Simulation summary

| formula | space group | system | functional | remark | result | experiment |
|---|---|---|---|---|---|---|
| Co2Pd3GeSb | Fd-3m, cubic | - | DFT-PBE | - | unit-cell edge length a 12.14 angstrom | - |
| anatase hafnium dioxide | I4_1/amd, tetragonal | - | DFT (LDA) | without LO-TO splitting | maximum zone-center phonon frequency (no LO-TO splitting) 671 cm^-1 | HfO2 (P21/c): highest zone-centre phonon 773 cm⁻¹ (Raman scattering) |
| AuCu3O2 | R-3m, rhombohedral | - | LDA (VWN) | - | computed bandgap 0.44 eV | - |
| InAlPSb | Pmm2, orthorhombic | - | GW (G0W0 from PBE) | - | computed minimum vertical band gap 0.698 eV | - |
| Ta2SbAsO10 | Pm, monoclinic | at 10 GPa | DFT-PBE | - | unit-cell edge length a 3.799 angstrom; length of lattice vector b 3.736 angstrom; lattice constant c 12.70 angstrom; ρ_calc 6.618 g/cc; average nearest-neighbor distance ⟨d_NN⟩ 1.860 angstrom; average distance from the Sb site to its 6 nearest neighbors 1.961 angstrom | - |
| hexagonal CsMgCl3 | P63/mmc | +0.5% biaxial strain in the (0001) plane | DFT-PBE | - | lowest Γ-point phonon frequency excluding acoustic modes (imaginary reported as negative) 28.97 cm^-1; direction-averaged optical dielectric constant 2.607 | - |
| PdIn | Pm-3m | - | DFT-PBE | - | V/N 18.0 Å^3/atom | - |
| CuAu-ordered GaAlN2 | P-4m2, tetragonal | - | PET-OMat-S (machine-learned potential) | - | Voigt–Reuss–Hill shear modulus 115.2 GPa; Hill-averaged Young's modulus 285.0 GPa; energy difference ΔE with respect to the Pmn21 phase 9.73 meV atom⁻¹; Voigt-Reuss-Hill Poisson ratio ν_VRH 0.236; Vickers hardness (empirical model) 17.40 GPa; isotropic aggregate V_P 8.494 km s⁻¹ | - |
| Li4Cu3FeF12 | P-1 | - | PBE+U | - | unit-cell edge length a 5.237 angstrom; length of lattice vector b 5.242 angstrom; lattice constant c 7.979 angstrom | - |
| K2MnPI | Ima2 | +3% biaxial strain in the (100) plane, other dimensions held | MACE-MPA-0 (machine-learned potential) | not the ground state | strain energy per atom 7.728 meV atom⁻¹; average in-plane stress (σ_xx + σ_yy)/2 (tensile > 0) 1.150 GPa | - |
| Fe2P-type barium dichloride | - | -1.5% uniaxial strain along [11-20] | DFT-PBEsol | - | average strain perpendicular to the loading direction 0.538 % | - |
| CuBi | R-3m, rhombohedral | - | rSCAN | - | computed bandgap 0.00 eV | CuBi (phase not stated): band gap 0 eV (a metal, no gap) |